1. orthorhombic Ti$_2$Rh$_4$SiGe in Cmmm, biaxially strained by +1.5% in the (001) plane: PET-OMat-S (machine-learned potential) mean atomic volume 14.4 Å^3/atom
2. tetragonal YInSc$_2$Te$_2$ in P4mm: DFT-LDA electronic DOS in a window of about ±0.4 eV centered on the Fermi energy 0.904 states/eV per atom
3. NaCl-type gallium(III) phosphide: DFT-LDA mean atomic volume 16.4 Å^3/atom [experiment: GaP (F-43m): volume = 20.24 Å³/atom (diffraction)]
4. rhombohedral CuInAlGa$_3$O$_8$ in R3m: DFT (PBEsol) bulk modulus B 175 GPa